DFT results

LaNiH7 [P63/mmc] was studied in r2SCAN, harmonic, where its lowest optical phonon frequency ω_opt(Γ) in r2SCAN (< 0 if imaginary) equals 70 1/cm, its r2SCAN frequency of the highest-lying Γ phonon before the LO-TO correction equals 1927 1/cm, its lowest r2SCAN phonon frequency at zone-boundary points q = G/2 (negative if imaginary) equals 44 1/cm, its max. imag. phonon freq. (r2SCAN, listed as negative, 0 if none) equals 0 1/cm, its maximum phonon energy ħω_max (r²SCAN) equals 1974 1/cm and its ⟨ωph⟩ (r2SCAN) equals 856 1/cm.
Pd3S4Cl2 [C2/m] was studied in r2SCAN+rVV10, harmonic, where its lowest optical phonon frequency ω_opt(Γ) in r2SCAN (< 0 if imaginary) equals 42 1/cm, its r2SCAN frequency of the highest-lying Γ phonon before the LO-TO correction equals 442 1/cm, its lowest r2SCAN phonon frequency at zone-boundary points q = G/2 (negative if imaginary) equals -10 1/cm, its max. imag. phonon freq. (r2SCAN, listed as negative, 0 if none) equals -10 1/cm and its maximum phonon energy ħω_max (r²SCAN) equals 446 1/cm.
TeO2 [P-421m] was studied in r2SCAN+rVV10, harmonic, where its lowest optical phonon frequency ω_opt(Γ) in r2SCAN (< 0 if imaginary) equals 91 1/cm, its r2SCAN frequency of the highest-lying Γ phonon before the LO-TO correction equals 787 1/cm, its lowest r2SCAN phonon frequency at zone-boundary points q = G/2 (negative if imaginary) equals 28 1/cm, its max. imag. phonon freq. (r2SCAN, listed as negative, 0 if none) equals 0 1/cm, its maximum phonon energy ħω_max (r²SCAN) equals 810 1/cm and its ⟨ωph⟩ (r2SCAN) equals 327 1/cm. In experiments on TeO2 (alpha-TeO2 tetragonal, P41212), the highest zone-centre phonon is 784 cm⁻¹ (single crystal, polarized Raman).
Li9BN4 [P2/m] was studied in r2SCAN, harmonic, where its lowest optical phonon frequency ω_opt(Γ) in r2SCAN (< 0 if imaginary) equals 125 1/cm, its r2SCAN frequency of the highest-lying Γ phonon before the LO-TO correction equals 1693 1/cm, its lowest r2SCAN phonon frequency at zone-boundary points q = G/2 (negative if imaginary) equals -76 1/cm, its max. imag. phonon freq. (r2SCAN, listed as negative, 0 if none) equals -76 1/cm and its maximum phonon energy ħω_max (r²SCAN) equals 1737 1/cm.
Pt2CuAl [I4/mmm] was studied in r2SCAN, harmonic, where its lowest optical phonon frequency ω_opt(Γ) in r2SCAN (< 0 if imaginary) equals 97 1/cm, its r2SCAN frequency of the highest-lying Γ phonon before the LO-TO correction equals 281 1/cm, its lowest r2SCAN phonon frequency at zone-boundary points q = G/2 (negative if imaginary) equals 18 1/cm, its max. imag. phonon freq. (r2SCAN, listed as negative, 0 if none) equals 0 1/cm, its maximum phonon energy ħω_max (r²SCAN) equals 319 1/cm and its ⟨ωph⟩ (r2SCAN) equals 167 1/cm.
Within r2SCAN, harmonic, RbBiF4 [P-3m1] is found to have a lowest optical phonon frequency ω_opt(Γ) in r2SCAN (< 0 if imaginary) of -34 1/cm, a r2SCAN frequency of the highest-lying Γ phonon before the LO-TO correction of 431 1/cm, a lowest r2SCAN phonon frequency at zone-boundary points q = G/2 (negative if imaginary) of -34 1/cm, a max. imag. phonon freq. (r2SCAN, listed as negative, 0 if none) of -34 1/cm and a maximum phonon energy ħω_max (r²SCAN) of 437 1/cm.
RbPaS3 [Pm-3m] (element: Rb) was studied in r2SCAN, harmonic, where its lowest optical phonon frequency ω_opt(Γ) in r2SCAN (< 0 if imaginary) equals 60 1/cm, its r2SCAN frequency of the highest-lying Γ phonon before the LO-TO correction equals 280 1/cm, its lowest r2SCAN phonon frequency at zone-boundary points q = G/2 (negative if imaginary) equals -14 1/cm, its max. imag. phonon freq. (r2SCAN, listed as negative, 0 if none) equals -14 1/cm, its maximum phonon energy ħω_max (r²SCAN) equals 436 1/cm and its frequency of the octahedral tilting phonon from r2SCAN (imaginary values given as negative) equals -14 1/cm.
Within r2SCAN+D4, harmonic, SiH4 [I-43m] is found to have a lowest optical phonon frequency ω_opt(Γ) in r2SCAN (< 0 if imaginary) of 242 1/cm, a r2SCAN frequency of the highest-lying Γ phonon before the LO-TO correction of 2237 1/cm, a lowest r2SCAN phonon frequency at zone-boundary points q = G/2 (negative if imaginary) of 15 1/cm and a maximum phonon energy ħω_max (r²SCAN) of 2261 1/cm.
Within r2SCAN, harmonic, NaLiBa2F6 [Fm-3m] is found to have a lowest optical phonon frequency ω_opt(Γ) in r2SCAN (< 0 if imaginary) of -79 1/cm, a r2SCAN frequency of the highest-lying Γ phonon before the LO-TO correction of 446 1/cm, a lowest r2SCAN phonon frequency at zone-boundary points q = G/2 (negative if imaginary) of -53 1/cm, a max. imag. phonon freq. (r2SCAN, listed as negative, 0 if none) of -79 1/cm and a maximum phonon energy ħω_max (r²SCAN) of 509 1/cm.
Within r2SCAN, harmonic, Pd3Sb [Fm-3m] is found to have a lowest optical phonon frequency ω_opt(Γ) in r2SCAN (< 0 if imaginary) of 124 1/cm, a r2SCAN frequency of the highest-lying Γ phonon before the LO-TO correction of 178 1/cm, a lowest r2SCAN phonon frequency at zone-boundary points q = G/2 (negative if imaginary) of -43 1/cm, a max. imag. phonon freq. (r2SCAN, listed as negative, 0 if none) of -43 1/cm and a maximum phonon energy ħω_max (r²SCAN) of 188 1/cm.
Within r2SCAN+rVV10, harmonic, FrAlHBr3 [P21/c] is found to have a lowest optical phonon frequency ω_opt(Γ) in r2SCAN (< 0 if imaginary) of 18 1/cm, a r2SCAN frequency of the highest-lying Γ phonon before the LO-TO correction of 1878 1/cm, a lowest r2SCAN phonon frequency at zone-boundary points q = G/2 (negative if imaginary) of 13 1/cm, a max. imag. phonon freq. (r2SCAN, listed as negative, 0 if none) of 0 1/cm, a maximum phonon energy ħω_max (r²SCAN) of 1885 1/cm and a ⟨ωph⟩ (r2SCAN) of 277 1/cm.
Within r2SCAN, harmonic, gamma-LiBO2 is found to have a lowest optical phonon frequency ω_opt(Γ) in r2SCAN (< 0 if imaginary) of 307 1/cm, a r2SCAN frequency of the highest-lying Γ phonon before the LO-TO correction of 969 1/cm, a lowest r2SCAN phonon frequency at zone-boundary points q = G/2 (negative if imaginary) of 158 1/cm, a max. imag. phonon freq. (r2SCAN, listed as negative, 0 if none) of 0 1/cm, a maximum phonon energy ħω_max (r²SCAN) of 1211 1/cm and a ⟨ωph⟩ (r2SCAN) of 613 1/cm.
Within r2SCAN, harmonic, LiScO2 [I41/amd] is found to have a lowest optical phonon frequency ω_opt(Γ) in r2SCAN (< 0 if imaginary) of 150 1/cm, a r2SCAN frequency of the highest-lying Γ phonon before the LO-TO correction of 524 1/cm, a lowest r2SCAN phonon frequency at zone-boundary points q = G/2 (negative if imaginary) of 111 1/cm, a max. imag. phonon freq. (r2SCAN, listed as negative, 0 if none) of 0 1/cm, a maximum phonon energy ħω_max (r²SCAN) of 767 1/cm and a ⟨ωph⟩ (r2SCAN) of 363 1/cm.
NaZnSb [P63/mmc] (element: Na) was studied in r2SCAN, harmonic, where its lowest optical phonon frequency ω_opt(Γ) in r2SCAN (< 0 if imaginary) equals 29 1/cm, its r2SCAN frequency of the highest-lying Γ phonon before the LO-TO correction equals 221 1/cm, its lowest r2SCAN phonon frequency at zone-boundary points q = G/2 (negative if imaginary) equals 27 1/cm, its max. imag. phonon freq. (r2SCAN, listed as negative, 0 if none) equals 0 1/cm, its maximum phonon energy ħω_max (r²SCAN) equals 238 1/cm and its ⟨ωph⟩ (r2SCAN) equals 117 1/cm.
Within r2SCAN, harmonic, MgNiH4 [Cmcm] is found to have a lowest optical phonon frequency ω_opt(Γ) in r2SCAN (< 0 if imaginary) of -37 1/cm, a r2SCAN frequency of the highest-lying Γ phonon before the LO-TO correction of 1738 1/cm, a lowest r2SCAN phonon frequency at zone-boundary points q = G/2 (negative if imaginary) of -46 1/cm and a maximum phonon energy ħω_max (r²SCAN) of 1759 1/cm.
Within r2SCAN+rVV10, harmonic, K2HfS3 [P63/mcm] is found to have a lowest optical phonon frequency ω_opt(Γ) in r2SCAN (< 0 if imaginary) of 46 1/cm, a r2SCAN frequency of the highest-lying Γ phonon before the LO-TO correction of 359 1/cm, a lowest r2SCAN phonon frequency at zone-boundary points q = G/2 (negative if imaginary) of 36 1/cm, a max. imag. phonon freq. (r2SCAN, listed as negative, 0 if none) of 0 1/cm, a maximum phonon energy ħω_max (r²SCAN) of 362 1/cm and a ⟨ωph⟩ (r2SCAN) of 172 1/cm.
RbTaOF4 [C2/m] was studied in r2SCAN+rVV10, harmonic, where its lowest optical phonon frequency ω_opt(Γ) in r2SCAN (< 0 if imaginary) equals -74 1/cm, its r2SCAN frequency of the highest-lying Γ phonon before the LO-TO correction equals 633 1/cm, its lowest r2SCAN phonon frequency at zone-boundary points q = G/2 (negative if imaginary) equals -65 1/cm, its max. imag. phonon freq. (r2SCAN, listed as negative, 0 if none) equals -74 1/cm and its maximum phonon energy ħω_max (r²SCAN) equals 938 1/cm.
BaPa2O6 [P63/mmc] was studied in r2SCAN, harmonic, where its lowest optical phonon frequency ω_opt(Γ) in r2SCAN (< 0 if imaginary) equals 37 1/cm, its r2SCAN frequency of the highest-lying Γ phonon before the LO-TO correction equals 733 1/cm, its lowest r2SCAN phonon frequency at zone-boundary points q = G/2 (negative if imaginary) equals 23 1/cm, its max. imag. phonon freq. (r2SCAN, listed as negative, 0 if none) equals 0 1/cm, its maximum phonon energy ħω_max (r²SCAN) equals 733 1/cm and its ⟨ωph⟩ (r2SCAN) equals 300 1/cm.
TlCl [P63/mmc] was studied in r2SCAN+rVV10, harmonic, where its lowest optical phonon frequency ω_opt(Γ) in r2SCAN (< 0 if imaginary) equals 39 1/cm, its r2SCAN frequency of the highest-lying Γ phonon before the LO-TO correction equals 178 1/cm, its lowest r2SCAN phonon frequency at zone-boundary points q = G/2 (negative if imaginary) equals -12 1/cm, its max. imag. phonon freq. (r2SCAN, listed as negative, 0 if none) equals -12 1/cm and its maximum phonon energy ħω_max (r²SCAN) equals 185 1/cm.
LiTlO [P3m1] was studied in r2SCAN+rVV10, harmonic, where its lowest optical phonon frequency ω_opt(Γ) in r2SCAN (< 0 if imaginary) equals 141 1/cm, its r2SCAN frequency of the highest-lying Γ phonon before the LO-TO correction equals 381 1/cm, its lowest r2SCAN phonon frequency at zone-boundary points q = G/2 (negative if imaginary) equals 17 1/cm, its max. imag. phonon freq. (r2SCAN, listed as negative, 0 if none) equals 0 1/cm, its maximum phonon energy ħω_max (r²SCAN) equals 517 1/cm and its ⟨ωph⟩ (r2SCAN) equals 240 1/cm.
Within r2SCAN+rVV10, harmonic, RbTaO2F2 [P4/mmm] is found to have a lowest optical phonon frequency ω_opt(Γ) in r2SCAN (< 0 if imaginary) of -63 1/cm, a r2SCAN frequency of the highest-lying Γ phonon before the LO-TO correction of 593 1/cm, a lowest r2SCAN phonon frequency at zone-boundary points q = G/2 (negative if imaginary) of -95 1/cm, a max. imag. phonon freq. (r2SCAN, listed as negative, 0 if none) of -95 1/cm and a maximum phonon energy ħω_max (r²SCAN) of 1011 1/cm.
HgAu2Se2 [C2/m] was studied in r2SCAN+rVV10, harmonic, where its lowest optical phonon frequency ω_opt(Γ) in r2SCAN (< 0 if imaginary) equals 30 1/cm, its r2SCAN frequency of the highest-lying Γ phonon before the LO-TO correction equals 241 1/cm, its lowest r2SCAN phonon frequency at zone-boundary points q = G/2 (negative if imaginary) equals 2 1/cm, its max. imag. phonon freq. (r2SCAN, listed as negative, 0 if none) equals 0 1/cm, its maximum phonon energy ħω_max (r²SCAN) equals 246 1/cm and its ⟨ωph⟩ (r2SCAN) equals 113 1/cm.
Within r2SCAN, harmonic, KNaCdTe2 [I-4m2] (element: K) is found to have a lowest optical phonon frequency ω_opt(Γ) in r2SCAN (< 0 if imaginary) of 47 1/cm, a r2SCAN frequency of the highest-lying Γ phonon before the LO-TO correction of 212 1/cm, a lowest r2SCAN phonon frequency at zone-boundary points q = G/2 (negative if imaginary) of -2 1/cm and a maximum phonon energy ħω_max (r²SCAN) of 220 1/cm.
As2Se2S [R-3m] was studied in r2SCAN+rVV10, harmonic, where its lowest optical phonon frequency ω_opt(Γ) in r2SCAN (< 0 if imaginary) equals 55 1/cm, its r2SCAN frequency of the highest-lying Γ phonon before the LO-TO correction equals 267 1/cm, its lowest r2SCAN phonon frequency at zone-boundary points q = G/2 (negative if imaginary) equals -52 1/cm, its max. imag. phonon freq. (r2SCAN, listed as negative, 0 if none) equals -52 1/cm and its maximum phonon energy ħω_max (r²SCAN) equals 286 1/cm.
Within r2SCAN, harmonic, SrGeN2 [I-42d] is found to have a lowest optical phonon frequency ω_opt(Γ) in r2SCAN (< 0 if imaginary) of 128 1/cm, a r2SCAN frequency of the highest-lying Γ phonon before the LO-TO correction of 784 1/cm, a lowest r2SCAN phonon frequency at zone-boundary points q = G/2 (negative if imaginary) of -50 1/cm, a max. imag. phonon freq. (r2SCAN, listed as negative, 0 if none) of -50 1/cm and a maximum phonon energy ħω_max (r²SCAN) of 805 1/cm.
Within r2SCAN, harmonic, La2Al3I12Br3 [R32] is found to have a lowest optical phonon frequency ω_opt(Γ) in r2SCAN (< 0 if imaginary) of 18 1/cm, a r2SCAN frequency of the highest-lying Γ phonon before the LO-TO correction of 366 1/cm and a maximum phonon energy ħω_max (r²SCAN) of 381 1/cm.
Within r2SCAN+rVV10, harmonic, CsPaTe3 [Pm-3m] (element: Cs) is found to have a lowest optical phonon frequency ω_opt(Γ) in r2SCAN (< 0 if imaginary) of 41 1/cm, a r2SCAN frequency of the highest-lying Γ phonon before the LO-TO correction of 151 1/cm, a lowest r2SCAN phonon frequency at zone-boundary points q = G/2 (negative if imaginary) of -4 1/cm, a maximum phonon energy ħω_max (r²SCAN) of 200 1/cm and a frequency of the octahedral tilting phonon from r2SCAN (imaginary values given as negative) of -4 1/cm.
Within r2SCAN, harmonic, NaGeO(AsO4) [C2/c] is found to have a lowest optical phonon frequency ω_opt(Γ) in r2SCAN (< 0 if imaginary) of 96 1/cm, a r2SCAN frequency of the highest-lying Γ phonon before the LO-TO correction of 926 1/cm, a lowest r2SCAN phonon frequency at zone-boundary points q = G/2 (negative if imaginary) of 75 1/cm, a max. imag. phonon freq. (r2SCAN, listed as negative, 0 if none) of 0 1/cm, a maximum phonon energy ħω_max (r²SCAN) of 937 1/cm and a ⟨ωph⟩ (r2SCAN) of 404 1/cm.
Ba3Lu2Hf3O12 [R3] was studied in r2SCAN, harmonic, where its lowest optical phonon frequency ω_opt(Γ) in r2SCAN (< 0 if imaginary) equals 80 1/cm, its r2SCAN frequency of the highest-lying Γ phonon before the LO-TO correction equals 797 1/cm, its lowest r2SCAN phonon frequency at zone-boundary points q = G/2 (negative if imaginary) equals 47 1/cm, its max. imag. phonon freq. (r2SCAN, listed as negative, 0 if none) equals 0 1/cm, its maximum phonon energy ħω_max (r²SCAN) equals 797 1/cm and its ⟨ωph⟩ (r2SCAN) equals 289 1/cm.
NaSmO2 [Cccm] was studied in r2SCAN, harmonic, where its lowest optical phonon frequency ω_opt(Γ) in r2SCAN (< 0 if imaginary) equals 57 1/cm, its r2SCAN frequency of the highest-lying Γ phonon before the LO-TO correction equals 554 1/cm, its lowest r2SCAN phonon frequency at zone-boundary points q = G/2 (negative if imaginary) equals 48 1/cm, its max. imag. phonon freq. (r2SCAN, listed as negative, 0 if none) equals 0 1/cm, its maximum phonon energy ħω_max (r²SCAN) equals 554 1/cm and its ⟨ωph⟩ (r2SCAN) equals 261 1/cm.
Within r2SCAN+rVV10, harmonic, P [R-3m] is found to have a lowest optical phonon frequency ω_opt(Γ) in r2SCAN (< 0 if imaginary) of 50 1/cm, a r2SCAN frequency of the highest-lying Γ phonon before the LO-TO correction of 449 1/cm, a lowest r2SCAN phonon frequency at zone-boundary points q = G/2 (negative if imaginary) of 24 1/cm, a max. imag. phonon freq. (r2SCAN, listed as negative, 0 if none) of 0 1/cm, a maximum phonon energy ħω_max (r²SCAN) of 451 1/cm and a ⟨ωph⟩ (r2SCAN) of 259 1/cm. When P (orthorhombic A17 black phosphorus, Cmce) is measured, the highest zone-centre phonon is 467 cm⁻¹ (Raman).
BiCdWO4(AsO4) [I-4] was studied in r2SCAN, harmonic, where its lowest optical phonon frequency ω_opt(Γ) in r2SCAN (< 0 if imaginary) equals 63 1/cm, its r2SCAN frequency of the highest-lying Γ phonon before the LO-TO correction equals 902 1/cm, its lowest r2SCAN phonon frequency at zone-boundary points q = G/2 (negative if imaginary) equals -59 1/cm, its max. imag. phonon freq. (r2SCAN, listed as negative, 0 if none) equals -59 1/cm and its maximum phonon energy ħω_max (r²SCAN) equals 903 1/cm.